First-principles data

1. HfGeO4 [#31]: PET-MAD-S 1.6 (machine-learned potential) volume 17.7 Å³ per atom [observed: HfGeO4 (I41/a): volume = 10.34 Å³/atom (diffraction)]
2. Y2CoAl8 [#123], external pressure of 10 GPa: CHGNet 0.3.0 (machine-learned potential) volume 16.5 Å³ per atom
3. tetragonal perovskite CaMnO3: vdW-DF-cx (remark: doubtful) mean electron mass 0.38 electron masses
4. VFeCoGe [#216], under uniaxial strain of -1.5% in the [111] direction: DFT-PBE volume 11.9 Å³ per atom
5. Al2SeS [#31]: DFT-PBE computed band gap 1.77 eV
6. monoclinic AlGaO3: DFT-PBEsol mean electron mass 0.32 electron masses
7. GaAlP2 [P-4m2]: rSCAN volume 20.5 Å³ per atom
8. LaLuAl2O6 [#164]: HSE06@PBE computed smallest direct gap 5.395 eV
9. NbSiC2 [#160]: PET-OMat-S (machine-learned potential) elastic constant C44 48.33 GPa, Poisson's ratio (Hill average) 0.312, longitudinal speed of sound in a polycrystal 7.744 km/s, transverse speed of sound in a polycrystal 4.051 km/s, elastic Debye temperature 581.7 K
10. rhombohedral BaTiO3: HSE03 computed smallest direct gap 4.279 eV [observed: BaTiO3 (tetragonal, P4mm): smallest direct gap = 3.13 eV (single crystal, 298 K, from k^2 extrapolation, optical absorption edge)]
11. MoP [#187], -2.4% equibiaxial strain in (0001): PET-MAD-S 1.6 (machine-learned potential) volume 13.9 Å³ per atom [observed: unstrained MoP (P-6m2): volume = 14.35 Å³/atom (diffraction)]
12. HfTi2SiO8 [#12]: DFT-PBE energy of formation -3.00 eV per atom
13. Mo2CrN3 [#148]: DFT-r2SCAN (remark: doubtful) net moment 0.27 μB per atom
14. MnCo3PbGe3 [#146]: DFT-PBEsol volume 13.7 Å³ per atom
15. AgCuHgI4 [P222], +0.8% biaxial strain in the (100) plane: DFT-PBE lowest optical phonon at the zone centre (negative if imaginary) 27.04 cm⁻¹
16. HfVCl8 [P2]: PBE+D3(BJ) largest spin moment on one atom 1.015 μB
17. W4S5Te3 [#6], external pressure of 4 GPa: PBE+D3(BJ) lattice constant a 5.585 Å, lattice constant b 3.234 Å, lattice constant c 12.43 Å, density 9.451 g/cm³, mean distance to the nearest neighbour 2.476 Å, shortest distance from W to its first shell of neighbours 2.383 Å
18. Ba2CaReO6 [Fm-3m], at 3 GPa: DFT-PBEsol density of states within about 0.2 eV of the Fermi level 0.398 states/eV per atom
19. In3Ga4N7 [#160]: PET-OMAD-S (machine-learned potential) energy of formation -0.28 eV per atom
20. Sr2ZrPbO6 [#123]: AM05 mean electron mass 0.23 electron masses
21. InAlO3 [#167]: DFT-r2SCAN density 6.357 g/cm³, mean distance to the nearest neighbour 1.940 Å, lattice constant a 5.172 Å, lattice constant c 12.84 Å, mean distance from the In site to its 3 nearest neighbours 2.066 Å
22. orthorhombic SrZrO3 [#62], under uniaxial strain of -1.5% in the [010] direction: DFT-PBEsol volume 13.6 Å³ per atom [observed: unstrained SrZrO3 (Pnma): volume = 13.79 Å³/atom (diffraction)]
23. Ga7AlP6Sb2 [#6], -3% equibiaxial strain in (001): DFT-PBEsol volume 21.2 Å³ per atom
24. Bi3SbSeTe5 [#8]: PBE0@PBE computed smallest direct gap 0.880 eV
25. CdBiSe2Cl, nanosheet: HSE06@PBE computed band gap 1.45 eV
26. SeMoO6 [P6/mmm]: PET-OMAD-S (machine-learned potential) lowest optical phonon at the zone centre (negative if imaginary) -198.2 cm⁻¹
27. 2H-GaAs, under uniaxial strain of -0.75% in the [0001] direction: DFT-PBE volume 23.9 Å³ per atom [observed: unstrained GaAs (F-43m): volume = 22.59 Å³/atom (diffraction)]
28. CsBrF [#139]: DFT-PBEsol (remark: doubtful) hole mass (harmonic mean over directions) 2.744 m_e
29. Ba2HfPbO6 [#123], +3% equibiaxial strain in (001): DFT-PBE volume 16.2 Å³ per atom
30. AlB3N4 [#44], external pressure of 3 GPa: GFN1-xTB (tight binding) volume 9.9 Å³ per atom
31. WC-type TaN, +1.2% equibiaxial strain in (0001): DFT-PBE density of states at the Fermi level 0.035 states/eV per atom, energy relative to the unstrained cell 7.667 meV/atom, mean in-plane stress, positive in tension 9.049 GPa
32. Hg2Zn2S3Se [#156]: DFT-PBEsol bulk modulus 64 GPa